Computed values

When CaSi (Cmcm) is measured, the volume is 24.22 Å³/atom (diffraction).
Q: What does DFT (PBE) give for CrB-type CaSi (Cmcm)?
A: The average volume per atom is 23.7 Å³ per atom.

Task: estimate the DFT (PBEsol) result for BaPbHfZrO6 (Pmmm) (+1.5% biaxial strain in the (001) plane).
Answer: theoretical E_g^dir 3.522 eV

Task: estimate the vdW-DF-cx result for ZnGeN₂ (No. 160).
Answer: softest optical mode frequency at q = 0 (negative if unstable) 122.5 cm-1

Q: What does DFT (PBEsol) give for ordered SnS₀.₅Se₀.₅ (No. 12) (at the lattice parameters of Ge₂SSe)?
A: The theoretical VBM–CBM gap is 0.00 eV.

Task: estimate the PET-MAD-S 1.6 (machine-learned potential) result for W₂Re (No. 69).
Answer: softest optical mode frequency at q = 0 (negative if unstable) 86.21 cm-1

Task: estimate the DFT (PBEsol) result for Al4PAs2Sb (Pm) (+1.6% uniaxial strain along [001]).
Answer: average volume per atom 23.9 Å³ per atom

Q: What does PET-OMat-S (machine-learned potential) give for InAuO (No. 67)?
A: The average volume per atom is 21.9 Å³ per atom.

Task: estimate the MACE-MPA-0 (machine-learned potential) result for RbScNiN2 (P-4m2).
Answer: softest optical mode frequency at q = 0 (negative if unstable) 60.26 cm-1

Task: estimate the MACE-MPA-0 (machine-learned potential) result for Sc₂O₂Se (No. 139).
Answer: elastic stiffness coefficient c44 4.14 GPa

Q: What does DFT (PBE) give for Mn₃Fe₃GaBi (No. 187) (-2% strain applied along the [0001] axis)?
A: The a-axis length is 5.464 Å, the unit cell dimension c is 4.154 Å, the D_calc is 9.446 g/cm3, the mean nearest-neighbour distance is 2.523 Å, the shortest Ga nearest-neighbour distance is 2.673 Å and the longest Ga–neighbour distance in the first coordination sphere is 2.739 Å.

Q: What does r2SCAN meta-GGA give for Al4AsSb3 (Amm2)?
A: The electron effective mass m* is 0.15 m0.

Task: estimate the DFT-LDA result for a sheet of ZrS2 (+1.2% uniaxial strain in its plane, at right angles to a shortest lattice vector).
Answer: electron affinity χ 5.46 eV

Q: What does HSE06@PBE give for SnSb₂O₆ (No. 146)?
A: The theoretical VBM–CBM gap is 2.27 eV.

Task: estimate the MACE-MPA-0 (machine-learned potential) result for WMo₂GeSi₅ (No. 8) (-1.2% strain applied along the [010] axis).
Answer: average volume per atom 13.7 Å³ per atom

Q: What does PBE+rVV10L give for HgHF (No. 216)?
A: The reciprocal of the direction-averaged inverse hole effective mass is 0.839 m0.

Q: What does WC give for Pb₃Hg₃STe₅ (No. 47) (remark: doubtful)?
A: The DOS within ~0.4 eV of E_F is 0.287 states/eV per atom.

Task: estimate the HSE06 hybrid DFT result for MgCr₄Se₈ (No. 160) (at the lattice parameters of MgCr₄S₈).
Answer: theoretical VBM–CBM gap 0.00 eV

Q: What does GLLB-SC give for ordered AlP₀.₅Sb₀.₅ (No. 160) (-1.5% biaxial strain in (10-10), no Poisson relaxation)?
A: The theoretical VBM–CBM gap is 0.93 eV.

Q: What does PBE+D3 give for Al₃PAs₂ (No. 156)?
A: The reciprocal of the direction-averaged inverse hole effective mass is 0.273 m0.

Q: What does DFT (PBE) give for Hf₁₀VSb₅ (No. 97)?
A: The a-axis length is 11.06 Å and the unit cell dimension c is 5.586 Å.

Task: estimate the MACE-MPA-0 (machine-learned potential) result for ScPt₃ (No. 221) (at the lattice parameters of ScGa₃).
Answer: softest optical mode frequency at q = 0 (negative if unstable) 90.40 cm-1

Task: estimate the DFT (PBEsol) result for Zn₂Ta₂O₇ (No. 227) (at the lattice parameters of Cd₂Ta₂O₇).
Answer: mean nearest-neighbour distance 2.049 Å and average distance from the Zn site to its 2 nearest neighbors 2.247 Å

Task: estimate the DFT-LDA result for CrMn₅GaGe (No. 38) (sheared by +5.4% between the [001] and [010] axes) (remark: doubtful).
Answer: DOS within ~0.2 eV of E_F 1.264 states/eV per atom, spin polarisation in the vicinity of the Fermi level 32.45 % and highest spin moment of any atom 1.248 μ_B

Task: estimate the r2SCAN meta-GGA result for K₂TaSbO₆ (No. 123) (+2% strain applied along the [110] axis).
Answer: average volume per atom 12.7 Å³ per atom